## InGa2AlO6 (space group P1, No. 1)
PBEsol results
V/N: 10.4 Å3/atom

## In2Al2NP3 (space group Pmm2, No. 25), uniaxially strained by +1.5% along [010]
PET-OMAD-S (machine-learned potential) results
strain energy Es: 1.809 meV atom⁻¹
uniaxial stress (tension positive): 1.844 GPa

## W2RuNi (space group Pmm2, No. 25)
HSE06 results
remark: doubtful: the average over energy may be far from the value at the Fermi level itself, and can even change the other way
N(E) within ~0.2 eV of EF: 0.631 states/eV per atom

## Hf4ZnGeC2 (space group P-6m2, No. 187), fixed Hf4AuGeC2 cell
v2-sregTM results
calculated energy gap: 0.00 eV

## ZrAgIn (space group P63/mmc, No. 194)
r2SCAN results
ΔHf: -0.24 eV atom⁻¹

## AlGa2PAs2 (space group I-4m2, No. 119)
GFN1-xTB (tight binding) results
C44: 40.09 GPa
Poisson's ratio (Voigt–Reuss–Hill average): 0.285
empirically predicted hardness HV: 4.799 GPa
longitudinal wave speed cL in a polycrystal: 4.997 km s⁻¹
aggregate shear-wave velocity VS: 2.738 km s⁻¹
Debye temperature derived from elastic moduli: 321.1 K

## zinc blende boron monophosphide (space group F-43m, No. 216), under uniaxial strain of +2% in the [110] direction, other dimensions fixed
PBEsol results
strain energy Es: 5.513 meV atom⁻¹
uniaxial stress (tension positive): 7.565 GPa

## 2H-TaS2 (space group P63/mmc)
rVV10 results
V/N: 19.8 Å3/atom
lab value: volume 19.18 Å³/atom (diffraction)

## Hf2TiSe3Te3 (space group P3m1, No. 156), under 1.5 GPa
r²SCAN+D3(BJ) results
remark: without LO-TO splitting
highest Γ-point phonon frequency: 279 1/cm

## Tl2PbI3Cl (space group Cm, No. 8)
MVS results
calculated energy gap: 2.78 eV

## K2MgH3F (space group Immm, No. 71), under biaxial strain of +2% in the (001) plane
r²SCAN+D3(BJ) results
static dielectric constant κ: 7.1

## In2Ga2Al3Sb7 (space group R3m, No. 160)
r2SCAN results
remark: doubtful: the gap is so narrow that the bands may be inverted
CBM effective mass: 0.04 m_0

## Hf2NbIrO8 (space group Cmm2, No. 35)
LDA results
hole effective mass mh* harmonically averaged over directions: 1.538 m_0

## ordered Zn0.75Hg0.25Sn2 (space group Pm-3m, No. 221)
HISS results
remark: doubtful
N(E) within ~0.4 eV of EF: 0.250 states/eV per atom

## Ge2Zn3O5 (space group Cm, No. 8)
PBEsol results
calculated direct gap Eg,dir: 2.116 eV

## TiHfNbIr (space group F-43m, No. 216)
SevenNet-0 (machine-learned potential) results
remark: without LO-TO splitting
highest Γ-point phonon frequency: 160 1/cm

## Ga4AsP2Sb (space group I-4, No. 82)
PBEsol+D3(BJ) results
CBM effective mass: 0.08 m_0

## ordered In0.25Al0.75P (space group P-4m2, No. 115), under 0.5 GPa
PET-OMat-S+D3(BJ) (machine-learned potential) results
lattice thermal conductivity (κxx + κyy + κzz)/3 at room temperature: 27.90 W/m·K
phonon thermal conductivity κph in the plane normal to c at room temperature: 33.68 W/m·K
lattice thermal conductivity parallel to c (300 K): 16.33 W/m·K
isotropic average of the lattice thermal conductivity tensor at room temperature in the absence of isotopic disorder: 27.95 W/m·K

## W2MoRu (space group Fm-3m)
vdW-DF-C09 results
incompressibility: 309 GPa

## ditin trisulfide (space group P-3m1, No. 164)
rVV10 results
volumetric mass density: 4.578 g/cm³
mean nearest-neighbour (NN) spacing: 2.704 Å
a-axis lattice constant: 3.938 Å
c-axis length: 9.008 Å
average distance from the S site to its first coordination shell: 2.769 Å
lab value: Sn2S3 (ottemannite, Pnma): density 4.87 g/cm³ (synthetic)

## ordered Si0.5Ge0.5 (space group Pmm2, No. 25)
r2SCAN results
V/N: 21.3 Å3/atom

## MgCaO2 (space group R-3m, No. 166), fixed MgCdO2 cell
PBEsol results
static dielectric constant κ: 12.8

## NaFeI4 (space group I-4, No. 82)
PBEsol+SOC results
net magnetization: 0.00 Bohr magnetons per atom

## dry ice (carbon dioxide)
HSE06+D3 results
calculated direct gap Eg,dir: 8.572 eV